Simulation summary

| Crystal | Symmetry | Case | Functional | Remark | Result | experiment |
|---|---|---|---|---|---|---|
| VPdNi2Ge2 | P4mm | - | rMS-RPBEl | doubtful: it includes the strain energy of another functional's geometry | formation energy per atom -0.36 eV/atom | - |
| rhombohedral BaLaNO | R3m, #160 | +1% (10$\bar{1}$0) biaxial strain | AM05 | - | mean atomic volume 19.8 Å3/atom | - |
| rhombohedral F$_3$NO$_4$Sn$_3$ | R3, #146 | - | SevenNet-l3i5 (machine-learned potential) | - | mean atomic volume 18.6 Å3/atom | - |
| cubic Ba$_2$NiO$_6$Sb | Fm$\bar{3}$m, #225 | - | PBEsol | - | mean atomic volume 12.7 Å3/atom | - |
| rhombohedral chromium selenide (Cr$_2$Se$_3$) | R$\bar{3}$c, #167 | - | r²SCAN | - | min. optical phonon freq. at Γ (imag. as negative) 115.2 cm-1 | - |
| tetragonal intermetallic Ti$_4$RhAg | P4/mmm, #123 | - | WC | - | formation energy per atom -0.35 eV/atom | - |
| tetragonal calcium copper silicide (CaCuSi$_3$) | I4mm, #107 | - | r²SCAN | - | basal-plane resistivity due to electron-phonon scattering at 300 K 10.85 μΩ-cm; ρ$_{ph}$(300 K) along c 44.72 μΩ-cm; electron-phonon coupling parameter 0.409; electronic mean free path ℓ at 300 K 12.92 nm | - |
| cubic intermetallic NbW | Pm$\bar{3}$m, #221 | - | PBEsol | - | theoretical VBM–CBM gap 0.00 eV | - |
| rhombohedral barium vanadium oxide (Ba$_3$V$_2$O$_8$) | R$\bar{3}$m, #166 | at a pressure of 4 GPa | r²SCAN | - | mean atomic volume 15.2 Å3/atom | Ba3V2O8 (R-3m) at ambient pressure: volume = 15.79 Å³/atom (diffraction) |
| orthorhombic intermetallic Mg$_6$ZnAl | Amm2, #38 | - | OFR2 | - | near-Fermi-level density of states (DOS, window half-width ≈ 0.2 eV) 0.363 states/eV per atom | - |
| hexagonal FSeY | P6$_3$/mmc, #194 | - | AM05 | - | formation energy per atom -2.93 eV/atom | - |
| monoclinic CH$_2$ClF | P2$_1$, #4 | at a pressure of 1 GPa | HSE06+D3 | without LO-TO splitting | highest Γ-point phonon frequency 3224 cm-1 | - |
| NaAgCdSiTe4 | I-4 | - | TASK | doubtful | hole effective mass m$_h$* harmonically averaged over directions 0.591 mₑ | - |
| tetragonal AuCuSe$_4$SiZn | I$\bar{4}$, #82 | - | PBEsol | doubtful: the gap is so narrow that the bands may be inverted | CBM effective mass 0.04 mₑ | - |
| tetragonal intermetallic V$_2$Pt$_3$ | I4/mmm, #139 | - | HSE06 | - | formation energy per atom -0.65 eV/atom | - |
| rhombohedral ordered Mg$_{0.2}$Cd$_{0.8}$S$_{0.4}$Te$_{0.6}$ | R3m, #160 | - | TASK | - | hole effective mass m$_h$* harmonically averaged over directions 0.387 mₑ | - |